First-principles data

1. trigonal Cd5HgS3Te3 (space group P3m1), under biaxial strain of +1% in the (11-20) plane: MACE-MPA-0 (machine-learned potential) strain energy 1.158 meV/atom, average in-plane stress (σxx + σyy)/2 (tensile > 0) 0.588 GPa
2. orthorhombic ordered AlP0.75As0.25 (space group Amm2), with the lattice vectors of Ga4P3As: GGA-PBEsol computed Eg^dir 1.279 eV
3. cubic ordered SnSe0.75S0.25 (space group Pm-3m): GGA-PBE volume 27.1 Å^3/atom
4. SiGe5N8 (space group Pm), -0.5% uniaxial strain along [010]: GGA-PBEsol volume 12.0 Å^3/atom
5. monoclinic ordered WSe1.75Te0.25 (space group Cm), +1.6% uniaxial strain parallel to [010]: HSE06@PBE computed Eg^dir 1.591 eV
6. rocksalt PbSe, -3% [111] uniaxial strain, lateral dimensions fixed: GW (G0W0 from PBE) computed Eg^dir 0.454 eV; vs observed: unstrained PbSe (rocksalt, Fm-3m): smallest direct gap 0.29 eV (300 K)
7. Al3Ga3N4As2 (space group Amm2): PBE+D3(BJ) formation enthalpy -0.27 eV per atom
8. D022 VNi3 (space group I4/mmm), pressurized to 1.5 GPa: MEAM (force field) volume 11.9 Å^3/atom; vs observed: VNi3 (I4/mmm) at ambient pressure: volume 11.14 Å³/atom (diffraction)
9. trigonal ordered W0.5Mo0.5Se0.5Te1.5 (space group P3m1), under biaxial strain of -3% in the (0001) plane: rev-vdW-DF2 strain perpendicular to the (0001) plane 1.532 %
10. Li2CuP (space group Cmcm): PET-OMat-S (machine-learned potential) shear modulus (VRH average) 26.55 GPa, VRH-averaged elastic modulus E 66.06 GPa
11. orthorhombic NbWMo3 intermetallic (space group Fmm2), under biaxial strain of -1% in the (001) plane: r²SCAN near-Fermi-level density of states (DOS, window half-width ≈ 0.2 eV) 0.462 states/eV per atom
12. In2SeS (space group P-6m2): SevenNet-0+D3(BJ) (machine-learned potential) (remark: without LO-TO splitting) ω_max(Γ) 284 1/cm
13. GeBi2S2Te2, sheet, +1.6% uniaxial strain in its plane, at right angles to a shortest lattice vector: GGA-PBE strain energy 0.997 meV/atom, 2D uniaxial stress σ (positive in tension) 0.976 N/m
14. hexagonal HfZrVRe3 intermetallic (space group P6_3mc), under biaxial strain of -1.5% in the (0001) plane: GGA-PBE near-Fermi-level density of states (DOS, window half-width ≈ 0.4 eV) 0.796 states/eV per atom, strain energy 10.52 meV/atom, average in-plane stress (σxx + σyy)/2 (tensile > 0) -6.566 GPa
15. Ba2ZrSnO6 (space group P4/mmm): GGA-PBEsol (remark: doubtful) hole conductivity effective mass (directional harmonic mean) 1.108 mₑ
16. monoclinic CrMoAl8 intermetallic (space group C2/m): PET-OMat-S (machine-learned potential) compression modulus 110 GPa
17. ScNi5Al7 (space group Imm2): GGA-PBE volume 13.7 Å^3/atom
18. Ta3Nb3Si4 (space group Amm2), +0.8% biaxial strain in the (001) plane: GGA-PBEsol near-Fermi-level density of states (DOS, window half-width ≈ 0.2 eV) 0.639 states/eV per atom
19. tetragonal Li2BaI4 (lithium barium iodide) (space group P-42m): GGA-PBEsol hole conductivity effective mass (directional harmonic mean) 2.297 mₑ
20. Ba2MnHgS4 (space group P4/mmm), +3% shear strain between [100] and [001]: HSE magnetic moment 0.61 μB/atom
21. tetragonal WO3 (space group P4/nmm), +2.25% uniaxial strain parallel to [001]: GGA-PBEsol (remark: doubtful) me* 0.24 mₑ; vs observed: unstrained WO3 (P21/c): electron mass 0.9 m_e (298 K, approximate value)
22. rocksalt GdN, pressurized to 8 GPa: r²SCAN computed band gap Eg 0.00 eV; vs observed: GdN (Fm-3m): band gap 0.95 eV (film, 95 nm, optical absorption)
23. MgZnO2 (space group P3m1), +3.6% biaxial strain in the (0001) plane: GGA-PBE (remark: without LO-TO splitting) ω_max(Γ) 488 1/cm
24. CuAu-ordered InGaSb2 (space group P-4m2), +2.4% uniaxial strain along [100], other dimensions held: MACE-MPA-0 (machine-learned potential) (remark: without LO-TO splitting) ω_max(Γ) 188 1/cm
25. trigonal LaLuSc2O6 (lanthanum lutetium scandium oxide) (space group P-3m1), (0001) in-plane biaxial strain of +1%, no out-of-plane cell relaxation: r²SCAN me* 0.96 mₑ
26. GaSe (space group P-6m2): rVV10 (remark: doubtful: it includes the strain energy of another functional's geometry) formation enthalpy -0.55 eV per atom; vs observed: formation enthalpy -159 kJ/mol (298 K)
27. tetragonal Ru2PtAgAl intermetallic (space group I4mm), +4.5% [110] uniaxial strain, lateral dimensions fixed: GGA-PBEsol (remark: doubtful) strain energy 27.51 meV/atom
28. AlB2-type ScB2 (space group P6/mmm), pressurized to 3 GPa: GGA-PBE basal-plane resistivity scaling figure of merit (ρ0λ) 9.298 10⁻¹⁶ Ω m², ρλ figure of merit for c-axis transport 11.41 10⁻¹⁶ Ω m²
29. ScInN2 (space group R-3m), +2% biaxial strain in the (10-10) plane: MACE-MPA-0 (machine-learned potential) strain energy 8.626 meV/atom, average in-plane stress (σxx + σyy)/2 (tensile > 0) 5.433 GPa
30. hexagonal-diamond Ge (space group P63/mmc), +1.5% biaxial strain in the (0001) plane: GGA-PBE lowest optical-branch frequency at the BZ center (negative for an imaginary mode) 52.52 1/cm
31. monoclinic ordered ZnGe0.5Si0.5N2 (space group Pc), (001) in-plane biaxial strain of +2.25%, no out-of-plane cell relaxation: HSE06@PBE computed band gap Eg 3.76 eV
32. cubic AgAu2Sn intermetallic (space group F-43m): SevenNet-0 (machine-learned potential) formation enthalpy -0.03 eV per atom